At the PBE+D3(BJ) level, GaTaCl8 (space group P2, #3) shows a formation energy from the elements of -1.4 eV/atom.

According to PET-OMAD-S (machine-learned potential), ordered InP0.5As0.5 (space group P-4m2, #115) (+1.2% shear strain between [110] and [001]) has a ΔE vs. the undeformed cell of 0.482 meV per atom and a stress in shear of 0.466 GPa.

According to DFT (PBEsol), VMoO5 (space group Amm2) has a crystal density of 4.410 g/cm³, an average distance from each atom to its closest neighbor of 1.853 Å, a lattice constant a of 3.704 Å, a unit-cell parameter b of 3.711 Å, a c lattice constant of 12.43 Å and a ⟨dNN⟩ (V site, 5-fold coordination) of 1.870 Å.

According to DFT (PBEsol), ZrBeSi (space group P6_3/mmc, #194) (+1.5% biaxial strain in the (10-10) plane) has a ΔE vs. the undeformed cell of 5.895 meV per atom and a mean in-plane stress (negative in compression) of 4.462 GPa.

In the lab, BaTiO3 (P4mm) shows a volume of 12.86 Å³/atom (diffraction). At the rigid-ion Morse (force field) level, tetragonal BaTiO3 (space group P4mm, #99) (remark: doubtful) shows a cell volume per atom of 13 Å³/atom.

At the PET-OMat-S (machine-learned potential) level, Pb2NbTiO6 (space group P4/mmm, #123) (+2.4% biaxial strain in the (110) plane) shows a cell volume per atom of 14 Å³/atom.

At the DFT-LDA level, MoGeSi (space group I4mm, #107) (+3% biaxial strain in the (001) plane) (remark: doubtful) shows a density of electronic states g(E) within roughly 0.2 eV on either side of the Fermi level of 0.134 states/eV per atom.

According to DFT (PBEsol), ordered CsSnCl1.5Br1.5 (space group P4mm, #99) (+1.6% biaxial strain in the (110) plane) (remark: doubtful) has a ΔE vs. the undeformed cell of 1.469 meV per atom.

At the DFT (PBE) level, ZrTi3O8 (space group Immm) (+2% biaxial strain in the (001) plane, other dimensions held) shows a hole effective mass (harmonic mean over directions) of 2.314 m_0.

As measured, Mg2Si (Fm-3m) has a smallest direct gap of 2.27 eV (antifluorite, E0 transition at k = 0, tentative assignment, electroreflectance). At the DFT-LDA level, Mg2Si (space group Fm-3m, #225) shows a calculated minimum direct band gap of 1.802 eV.

According to vdW-DF-cx, Sr2TiSnO6 (space group P4/mmm) (at 2.5 GPa) has a cell volume per atom of 13 Å³/atom.

According to PBE+D3(BJ), alpha-quartz SiO2 (-1.5% biaxial strain in the (0001) plane) (remark: doubtful) has a hole effective mass (harmonic mean over directions) of 3.387 m_0.